First-principles data

Within MACE-MPA-0+D3(BJ) (machine-learned potential), CClN [I4mm, no. 107] is found to have a volume of 25 Å³/atom. As measured, CClN (Pmmn) has a volume of 21.63 Å³/atom (diffraction).
Within HSE06, the lead mercury telluride Pb₃HgTe₄ [P4/mmm, no. 123] (remark: doubtful: it includes the strain energy of another functional's geometry) is found to have an energy of formation of -0.3 eV/atom.
intermetallic Sr₂ZnGa [R3m, no. 160] was studied in r²SCAN, where its volume equals 35 Å³/atom.
Ge2H12B2N2 [P21/c] was studied in r²SCAN, where its mean electron mass equals 0.75 m_e.